{"compound": "InAlSb2", "space_group": "P3m1", "system": "-1.5% biaxial strain in the (0001) plane", "method": "r²SCAN", "out-of-plane strain normal to (0001) [%]": 0.718}
{"compound": "Mg2YCo2", "space_group": "I4/mmm, #139", "method": "PBEsol", "lowest q = 0 optical phonon frequency ν_opt (minus sign if imaginary) [cm^-1]": 112.5}
{"compound": "C15 TiCo2", "space_group": "Fd-3m", "method": "HISS+SOC", "density of electronic states g(E) within roughly 0.2 eV on either side of the Fermi level [states/eV per atom]": 0.777}
{"compound": "Sr2ZnCuO4", "space_group": "Amm2, #38", "method": "BLYP", "remark": "doubtful", "enthalpy of formation [eV/atom]": -2.14}
{"compound": "Ag2MnZrSe4", "space_group": "Fmm2, #42", "method": "optPBE-vdW", "remark": "doubtful", "average electron effective mass [m_0]": 1.36}
{"compound": "ordered Sn0.5Ge2.5Pb", "space_group": "Cmm2, #35", "method": "LAK", "remark": "doubtful: it includes the strain energy of another functional's geometry", "enthalpy of formation [eV/atom]": 0.19}
{"compound": "Ga3Al2PAs4", "space_group": "R3m, #160", "system": "uniaxial ε_[11-20] = -2.4%, ε⊥ = 0", "method": "r²SCAN", "lowest q = 0 optical phonon frequency ν_opt (minus sign if imaginary) [cm^-1]": 48.37}
{"compound": "ordered W2.5Mo0.5Al", "space_group": "P-4m2, #115", "method": "r²SCAN+SOC", "density of electronic states g(E) within roughly 0.2 eV on either side of the Fermi level [states/eV per atom]": 0.404}
{"compound": "YZnAsO", "space_group": "P4/nmm, #129", "system": "in the YZnPO lattice", "experiment": "unstrained YZnAsO (P4/nmm): band gap 1.9 eV (optical)", "method": "GW (G0W0 from HSE06)", "calculated lowest direct band-gap energy E_dir [eV]": 1.962}
{"compound": "RbAgSeTe2", "space_group": "C2/c, #15", "method": "r²SCAN", "density of electronic states g(E) within roughly 0.2 eV on either side of the Fermi level [states/eV per atom]": 0.142}
{"compound": "M-fergusonite LuNbO4", "method": "r²SCAN", "cell volume per atom [Å³/atom]": 11.9}
{"compound": "In3AsS2Se4", "space_group": "Cm, #8", "method": "r²SCAN+D3(BJ)", "remark": "without LO-TO splitting", "ω_max(Γ) [cm^-1]": 265}